DFT results

At the r²SCAN+rVV10 level, SrBi [P4/mmm] shows a resistivity times mean free path along worst axis of 29.1 ×10⁻¹⁶ Ω m².

At the r²SCAN level, Mg4AuIn2 [I4/mmm] shows an energy of formation of -0.3 eV/atom.

According to r²SCAN, Cs6GaSb3 [P2_1/m] has a r2SCAN gap without the coupling of 1.04 eV.

At the r²SCAN level, Eu2Sn3O8 [C2/m] shows a field gradient Vzz (Eu) of -10.3 ×10²¹ V/m², a field gradient's asymmetry (Eu) of 0.17, a quadrupole coupling size (Eu) of 225 MHz and a highest NQR line (Eu) of 67.1 MHz.

According to r²SCAN, V6CoAu [Pm-3] has a states at the Fermi level per eV per atom of its element (V 3d) of 1.20, a states at the Fermi level per eV per atom of its element (Co 3d) of 0.83 and a states at the Fermi level per eV per atom of its element (Au 5d) of 0.26.

According to r²SCAN, Ta3CoRu2 [Cmmm] has a states at the Fermi level per eV per atom of its element (Ta 5d) of 0.77, a states at the Fermi level per eV per atom of its element (Co 3d) of 0.30 and a states at the Fermi level per eV per atom of its element (Ru 4d) of 0.71.

According to r²SCAN, Ta4Fe3 [P6/mmm] has a states at the Fermi level of 0.72 per eV per atom.

According to r²SCAN, Ca5Mg [P4/mmm] has a plasma frequency of 3.95 eV, a rms Fermi velocity of 4.70 ×10⁵ m/s, a resistivity times mean free path of 16.7 ×10⁻¹⁶ Ω m², a lowest plasma frequency of 3.88 eV, a highest plasma frequency of 3.99 eV and a resistivity times mean free path along best axis of 16.6 ×10⁻¹⁶ Ω m².

According to r²SCAN, PtCu2Au5 [Pbam] has a nearest neighbours (Cu–Au) of 2.77 Å and a nearest neighbours (Pt–Cu) of 2.78 Å.

At the r²SCAN shifted to the HSE06 gap+SOC level, Fr2Sr2BiSb [P4mm] shows a refractive index at 589 nm (across c) of 3.26 and a refractive index at 589 nm (along c) of 3.23.

At the r²SCAN level, Sr2Zn3Si [Fmmm] shows an elastic constant (C11) of 52.5 GPa, an elastic constant (C12) of 31.2 GPa, an elastic constant (C13) of 27.8 GPa, an elastic constant (C22) of 99.1 GPa, an elastic constant (C23) of 27.8 GPa and an elastic constant (C33) of 100 GPa.

At the r²SCAN level, BaCaAg2Zn2 [P-3m1] shows a quadrupole coupling size (Zn) of 14.7 MHz and a highest NQR line (Zn) of 4.42 MHz.

According to r²SCAN, Cs3AgCr2O8 [P-3m1] has a distance to the next valence band of 0.00 eV.

According to r²SCAN+rVV10, TlInSnBr4 [Cmcm] has a field gradient Vzz (Sn) of -0.53 ×10²¹ V/m² and a field gradient's asymmetry (Sn) of 0.24.

Measurements on (NH4)4P4S8·2H2O (Pbam) find a volume of 13.23 Å³/atom (diffraction). According to r²SCAN+rVV10, (NH4)4P4S8·2H2O [Pbam] has a volume of 13 Å³/atom.

According to r²SCAN, Mg4Ir7Ge6 [Im-3m] has an electrons per atom (filled shells, Ir 5d) of 8.2, a band centre from the Fermi level (filled shells, Ir 5d) of -2.72 eV, an electrons per atom (filled shells, Ge 4s) of 1.5, a band centre from the Fermi level (filled shells, Ge 4s) of -9.05 eV, an electrons per atom (filled shells, Ge 4p) of 3.1 and a band centre from the Fermi level (filled shells, Ge 4p) of -3.71 eV.

According to r²SCAN+U, NiAu2AlO6 [C2/c] has a mean Bader basin volume (Ni) of 8.0 Å³, a mean Bader basin volume (Au) of 15.8 Å³, a mean Bader basin volume (Al) of 3.7 Å³ and a mean Bader basin volume (O) of 11.2 Å³.

At the r²SCAN level, CoNiSb4 [P2/m] shows a bulk modulus of 102 GPa.

At the r²SCAN+rVV10 level, La2Sc2Bi2P [I4/mmm] shows a bulk modulus of 64 GPa.

At the r²SCAN level, Sc2Pd4GaSn [R-3m] shows a unscreened plasma energy of free electrons of 4.57 eV, a least unscreened plasma energy over polarisations of 4.42 eV, a lowest plasmon of 13.17 eV, a plasmonic quality −ε1/ε2 at 633 nm of 0.65, a sunlight absorbed by an opaque piece of 43 % and a daylight through a 10 nm film of 50 %.

According to r²SCAN, Hf4C2S [R-3m] has a nearest neighbours (Hf–C) of 2.25 Å and a nearest neighbours (Hf–S) of 2.67 Å.

At the r²SCAN level, MgNiIrSn [F-43m] shows a volume of 15 Å³/atom.

According to HSE06, K5Pr4Si4O16F [I-4] (remark: 4f levels left out) has a calculated band gap of 6.8 eV.

According to r²SCAN, ZrNiAl-type ScRuSi has a states at the Fermi level per eV per atom of its element (Sc 3d) of 0.28, a states at the Fermi level per eV per atom of its element (Ru 4d) of 0.19 and a states at the Fermi level per eV per atom of its element (Si 3p) of 0.11.

At the r²SCAN level, V2Pd4Pt3 [C2/m] (remark: metallic, and in good metals electrons carry most of the heat) shows a bulk over shear modulus of 2.43, a longitudinal sound speed of 4.79 km/s, a transverse sound speed of 2.47 km/s, a mean sound speed of 2.77 km/s, a Debye temperature of 337 K and a minimum lattice thermal conductivity of 0.91 W/(m K).

At the r²SCAN level, Zr6BBi2 [P-62m] shows a bulk modulus of 114 GPa.

At the r²SCAN level, ZrRuPdIn [F-43m] shows an interband ε2 (3 eV) of 13 and an interband ε2 (5 eV) of 9.6.

According to r²SCAN+rVV10, Ag2BiGeS4 [Pmn21] has a field gradient Vzz (Ge) of 3.22 ×10²¹ V/m², a field gradient's asymmetry (Ge) of 0.57, a quadrupole coupling size (Ge) of 15.3 MHz and a highest NQR line (Ge) of 2.48 MHz.

At the r²SCAN+rVV10 level, La4ZrAs5 [I4] (remark: metallic, and in good metals electrons carry most of the heat) shows a bulk over shear modulus of 1.62, a longitudinal sound speed of 4.76 km/s, a transverse sound speed of 2.77 km/s, a mean sound speed of 3.07 km/s, a Debye temperature of 304 K and a minimum lattice thermal conductivity of 0.63 W/(m K).

At the r²SCAN level, In2TiTa2S6 [C2/m] shows an energy of formation of -1.1 eV/atom.

At the r²SCAN+rVV10 level, Tl4Pu3TiS8 [R-3m] shows an electron mass (in the ab plane) of 9.5 m_e and an electron mass (along c) of 9.5 m_e.

At the r²SCAN level, FeCo2Pt6 [C2/m] shows a sizes of spin moments (with spin-orbit coupling, Fe) of 3.42 μB, a sizes of spin moments (with spin-orbit coupling, Co) of 2.20 μB and a net spin moment (with spin-orbit coupling) of 9.28 μB per formula unit.